TaVH [Cm] by GGA-PBE -> V/N 11 Å3/atom
2H-tin disulfide [P-3m1] by PBE+D3(BJ) -> a 3.667 angstrom, cell parameter along the c axis 5.800 angstrom, crystallographic density D_x 4.495 g/cc, nearest-neighbor distance averaged over all atoms 2.582 angstrom, shortest S–neighbor distance in the first coordination shell 2.582 angstrom, longest S bond length in the first coordination shell 2.582 angstrom [observed: a = 3.645 Å (CdI2 type (C6)), density = 4.5 g/cm³ (288 to 298 K)]
tetragonal K2BaGeO4 [I-4] by HSE -> theoretical E_g (direct) 4.499 eV
orthorhombic hafnium germanate [Cmmm], using the TiGeO4 cell parameters by DFT-LDA -> theoretical E_g (direct) 1.814 eV
wurtzite SiGe [P63mc] by HSEsol -> theoretical E_g (direct) 1.048 eV
trigonal GeSi3O8 [P321], P321-type order, 50% pairs of dissimilar atoms by HSE06@PBE -> theoretical E_g 6.7 eV
AlIn2GaO6 [R3] by MACE-MPA-0 (machine-learned potential) -> Voigt–Reuss–Hill shear modulus 81.32 GPa, Hill-averaged Young's modulus 210.1 GPa, elastic constant C11 320.3 GPa, elastic constant C12 146.1 GPa, elastic constant C13 91.98 GPa, elastic constant C33 241.4 GPa
tetragonal MgHgS2 [P-4m2], using the CdHgS2 cell parameters by GGA-PBE -> bulk modulus B 40 GPa
monoclinic Ge2BiSbTeSe4 [Cm] by GGA-PBE -> shortest Ge–neighbor distance in the first coordination shell 2.553 angstrom, longest Ge bond length in the first coordination shell 3.140 angstrom
rhombohedral PbHgSe2 [R-3m], under 3 GPa pressure by GGA-PBE -> ΔV/V_0 -5.094 %
rutile nickel fluoride [P4_2/mnm] by CHGNet 0.3.0 (machine-learned potential) -> V/N 12 Å3/atom [observed: volume = 11.11 Å³/atom (diffraction)]
tetragonal In3P2As [I-4m2] by vdW-DF2 (remark: doubtful) -> elastic constant C44 31.17 GPa, Poisson's ratio (Hill) 0.260, hardness (Vickers, empirical estimate) 3.606 GPa, polycrystalline longitudinal elastic wave velocity v_l 4.087 km/s, transverse sound velocity v_t of the polycrystalline aggregate 2.327 km/s, Debye temperature derived from elastic moduli 247.2 K
monoclinic In2Ga2AlAs5 [Cm], +1.5% strain along [001], no Poisson relaxation by GGA-PBEsol (remark: doubtful: the gap is so narrow that the bands may be crossed or inverted) -> theoretical E_g 0.1 eV
trigonal GaB2N2Sb [P3m1] by GGA-PBE -> density of electronic states g(E) within roughly 0.2 eV on either side of the Fermi level 0.148 states/eV per atom
cubic Cs3LuBr6 [Fm-3m] by r²SCAN -> V/N 46 Å3/atom
rhombohedral aluminum selenide [R3], (0001) plane strained biaxially by +2.25% by PBE0@PBE -> theoretical E_g 2.4 eV [observed: unstrained Al2Se3 (defect wurtzite, P63mc): band gap = 3.1 eV (300 K)]